formula  symmetry  case  method  remark  result  expt.
HfMoS5  Pm  -  GGA-PBE  -  near-Fermi-level density of states (DOS, window half-width ≈ 0.2 eV) 0.412 states/eV per atom  -
monoclinic In₆Sn  C2/m  +1.5% equibiaxial strain in (001), other strain components zero  GGA-PBEsol  doubtful: the k-mesh, or the interpolation on it, may be too coarse  near-Fermi-level density of states (DOS, window half-width ≈ 0.2 eV) 0.446 states/eV per atom  -
orthorhombic TiNbO₄  Cmmm  -  optB88-vdW  -  near-Fermi-level density of states (DOS, window half-width ≈ 0.2 eV) 0.565 states/eV per atom  -
tetragonal ditantalum silicide  I4/mcm  -  WC  -  near-Fermi-level density of states (DOS, window half-width ≈ 0.2 eV) 0.572 states/eV per atom  -
C54 titanium disilicide  Fddd  +1% uniaxial strain parallel to [010]  GGA-PBEsol  -  near-Fermi-level density of states (DOS, window half-width ≈ 0.2 eV) 0.366 states/eV per atom; energy difference ΔE with respect to the unstrained lattice 1.150 meV per atom; uniaxial stress σ (positive in tension) 3.211 GPa  -
hexagonal SmCo₂Al₃  P6/mmm  (0001) in-plane biaxial strain of +0.5%  WC  doubtful  near-Fermi-level density of states (DOS, window half-width ≈ 0.2 eV) 2.312 states/eV per atom; spin polarisation in the vicinity of the Fermi level 72.16 %  -
body-centered cubic sodium  -  -  rev-vdW-DF2  -  near-Fermi-level density of states (DOS, window half-width ≈ 0.2 eV) 0.448 states/eV per atom; Fermi-surface average of vF 10.96 10⁵ m/s  -
tetragonal CoRu  P4/nmm  -  GGA-PBEsol  -  near-Fermi-level density of states (DOS, window half-width ≈ 0.2 eV) 1.323 states/eV per atom; Fermi-surface average of vF 3.732 10⁵ m/s; spin polarisation in the vicinity of the Fermi level -12.87 %; largest atomic spin magnetic moment 1.242 μB; Drude plasma energy ħω_p averaged over directions 7.429 eV; basal-plane Drude plasma energy ħω_p 7.818 eV  -
CsCl-type InRh  -  -  r²SCAN  -  near-Fermi-level density of states (DOS, window half-width ≈ 0.2 eV) 0.525 states/eV per atom; Fermi-surface average of vF 4.017 10⁵ m/s  -
PdNiSi2  Pmc21  -  GGA-PBE  -  near-Fermi-level density of states (DOS, window half-width ≈ 0.2 eV) 0.261 states/eV per atom  -
trigonal SnWS₂Se₂  P3m1  -  rev-vdW-DF2  -  near-Fermi-level density of states (DOS, window half-width ≈ 0.2 eV) 0.256 states/eV per atom  -
MoReS4  -  sheet, +1% uniaxial strain along a shortest lattice vector, other dimensions held  GGA-PBE  -  near-Fermi-level density of states (DOS, window half-width ≈ 0.2 eV) 0.527 states/eV per atom  -
Sc₂Sn₂S₅  -  two-dimensional crystal, in the unit cell of Sc₂Ge₂S₅  WC  -  near-Fermi-level density of states (DOS, window half-width ≈ 0.2 eV) 0.128 states/eV per atom  -
TaVN2  P-6m2  -  GGA-PBE  doubtful  near-Fermi-level density of states (DOS, window half-width ≈ 0.2 eV) 0.088 states/eV per atom  -
monoclinic Fe₂CoNiB₄  Pm  (100) in-plane biaxial strain of -0.5%  GGA-PBE  -  near-Fermi-level density of states (DOS, window half-width ≈ 0.2 eV) 0.452 states/eV per atom; spin polarisation in the vicinity of the Fermi level -56.14 %; largest atomic spin magnetic moment 0.885 μB  -
Ni3Sn2Bi2  Cm  -  GGA-PBEsol  -  near-Fermi-level density of states (DOS, window half-width ≈ 0.2 eV) 0.448 states/eV per atom  -
hexagonal Ti₄CoAlN₂  P6̄m2  under 3 GPa  GGA-PBEsol  -  near-Fermi-level density of states (DOS, window half-width ≈ 0.2 eV) 0.710 states/eV per atom  -
trigonal Hf₂SSe₂Te  P3m1  (0001) in-plane biaxial strain of -1.2%  GGA-PBEsol  -  near-Fermi-level density of states (DOS, window half-width ≈ 0.2 eV) 0.226 states/eV per atom  -
tetragonal KLaTi₂Se₆  P4/mmm  in the unit cell of KLaHf₂Se₆  GGA-PBEsol  -  near-Fermi-level density of states (DOS, window half-width ≈ 0.2 eV) 0.404 states/eV per atom  -
hexagonal WTaO₄  P6̄m2  -  vdW-DF-C09  -  near-Fermi-level density of states (DOS, window half-width ≈ 0.2 eV) 0.475 states/eV per atom  -
body-centered cubic molybdenum  -  under 5 GPa  GGA-PBE  -  near-Fermi-level density of states (DOS, window half-width ≈ 0.2 eV) 0.618 states/eV per atom; Fermi-surface average of vF 7.995 10⁵ m/s  -
alpha-scandium  -  -  GGA-PBEsol  -  near-Fermi-level density of states (DOS, window half-width ≈ 0.2 eV) 2.018 states/eV per atom  -
monoclinic Hf₂ZrTiN₄  Cm  (001) in-plane biaxial strain of -3%  GGA-PBE  -  near-Fermi-level density of states (DOS, window half-width ≈ 0.2 eV) 0.311 states/eV per atom  -
antiperovskite Mn₃GaC  -  in the unit cell of Mn₃AlC  DFT-LDA  -  near-Fermi-level density of states (DOS, window half-width ≈ 0.2 eV) 0.783 states/eV per atom; spin polarisation in the vicinity of the Fermi level -39.56 %; largest atomic spin magnetic moment 1.472 μB  unstrained Mn3GaC (Pm-3m): ordered moment 1.54 μB (powder, for Mn, 150 K, neutron diffraction)